With LAK, we obtain for ordered W0.5Mo0.5N (Pmm2) (under uniaxial strain of +1.5% in the [100] direction) a density of electronic states g(E) within roughly 0.2 eV on either side of the Fermi level of 0.524 states/eV per atom and an avg. Fermi velocity v_F of 5.519 10⁵ m/s.

With RPBE, we obtain for IrNiSi (Amm2) a density of electronic states g(E) within roughly 0.2 eV on either side of the Fermi level of 0.809 states/eV per atom.

Calculations on ordered CuAl0.5Ga0.5O2 (Imm2) ((001)-plane biaxial strain: -0.5%) with r²SCAN+D4 (remark: doubtful) yield a hole conductivity effective mass (directional harmonic mean) of 2.160 mₑ.

Calculations on WCrO6 (P4212) with PBE yield a density of electronic states g(E) within roughly 0.4 eV on either side of the Fermi level of 0.109 states/eV per atom.

Calculations on CuCoNi (I4mm) with PBEsol (remark: doubtful) yield a lattice parameter c of 10.58 Å.

Calculations on PbSi4CGe4 (Imm2) ((001)-plane biaxial strain: +1%) with r2SCAN yield an average volume per atom of 21 Å³/atom.

With PET-OMAD-S (machine-learned potential), we obtain for BiBPAs (R3m) an E_form of 0.3 eV atom⁻¹.

Calculations on GdInN2 (R-3m) ((0001)-plane biaxial strain: +1%) with r2SCAN yield a maximum local spin moment of 6.752 μ_B.

With SevenNet-0 (machine-learned potential), we obtain for Sc5AlN6 (C2/m) an average volume per atom of 11 Å³/atom.

Calculations on In3PAs2 (Pmm2) ((001)-plane biaxial strain: -2%) with r2SCAN yield a lattice parameter a of 4.188 Å, a unit-cell parameter b of 12.57 Å, a lattice parameter c of 6.161 Å, a theoretical density of 5.380 g cm⁻³, an average nearest-neighbor distance of 2.582 Å and a shortest P–neighbor distance in the first coordination shell of 2.554 Å.

Calculations on WC-type MoP (at a pressure of 10 GPa) with PET-MAD-S 1.6 (machine-learned potential) yield an average volume per atom of 14 Å³/atom. In the lab, MoP (P-6m2) at ambient pressure shows a volume of 14.35 Å³/atom (diffraction).

With PBEsol, we obtain for NbP (I41md) a bulk modulus K of 203 GPa. In the lab, it shows a bulk modulus of 207 GPa (synchrotron XRD in a diamond anvil cell).

With PBEsol, we obtain for ordered Cd0.5Zn0.5Te (P3m1) a theoretical density of 5.788 g cm⁻³, an average nearest-neighbor distance of 2.681 Å, a lattice parameter a of 4.424 Å, a lattice parameter c of 7.328 Å and an average distance from the Te site to its 4 nearest neighbors of 2.725 Å.

With PET-MAD-S 1.6 (machine-learned potential), we obtain for Ni2GeSi (Pmc21) (+1% biaxial strain in the (010) plane) an average volume per atom of 13 Å³/atom.

Calculations on HgGeN2 (P3m1) with PET-MAD-S 1.6 (machine-learned potential) (remark: without LO-TO splitting) yield a highest-frequency Γ mode without LO–TO splitting of 844 cm^-1.

Calculations on CoVTe4 (P-6m2) with rev-vdW-DF2 yield a density of electronic states g(E) within roughly 0.2 eV on either side of the Fermi level of 0.658 states/eV per atom, a spin polarisation near the Fermi level of -35.71 % and a maximum local spin moment of 0.740 μ_B.

Calculations on CoRuAl2 (P4/mmm) (at a pressure of 6 GPa) with PBEsol yield a lattice parameter a of 2.883 Å, a lattice parameter c of 5.752 Å, a theoretical density of 7.430 g cm⁻³, an average nearest-neighbor distance of 2.480 Å and an average distance from the Ru site to its 8 nearest neighbors of 2.526 Å.

With r²SCAN+D3(BJ), we obtain for PbHgS2 (R3m) (at 4.5 GPa) an average volume per atom of 22 Å³/atom.

Calculations on VS2 (Pa-3) with PBE yield a net magnetic moment μ of 1.0 μ_B/atom.

With LDA, we obtain for MgPt3N3F3 (Pm) ((001)-plane biaxial strain: -3%) an average volume per atom of 12 Å³/atom.

Calculations on Pb4SnSe5 (I4/mmm) with revTPSS yield an E_form of -0.6 eV atom⁻¹.

With PBEsol, we obtain for WMo (Cmmm) (at 6 GPa) a density of electronic states g(E) within roughly 0.2 eV on either side of the Fermi level of 0.535 states/eV per atom, an avg. Fermi velocity v_F of 8.039 10⁵ m/s and an enthalpy relative to the CuPt-type phase of -420.5 meV/atom.

Calculations on PbMgSeTe (R3m) with PBEsol yield an electron effective mass of 0.22 mₑ.

Calculations on ordered In0.5Al1.5AsN (C2) with PBEsol (remark: doubtful) yield a hole conductivity effective mass (directional harmonic mean) of 1.606 mₑ.